1. LaGaO3 (Imma): SevenNet-l3i5 (machine-learned potential) volume 12 Å³ per atom; vs experiment: LaGaO3 (Pnma): volume = 11.78 Å³/atom (diffraction)
2. K₂NaLiPbO₄ (#8): DFT-HSE06 volume 15 Å³ per atom
3. hcp Ru (#194): PET-OMat-S (machine-learned potential) volume 14 Å³ per atom; vs experiment: volume = 13.57 Å³/atom (diffraction)
4. TiWB₂ (#26): r²SCAN+SOC volume 10 Å³ per atom
5. TiCu₅ (#216): OFR2 volume 12 Å³ per atom
6. LaYO₃ (#148): LAK volume 17 Å³ per atom
7. Li₂CaBr₄ (#12): DFT-r2SCAN volume 29 Å³ per atom
8. ordered BaZn₀.₅Cd₀.₅OS (#8): DFT-PBEsol volume 22 Å³ per atom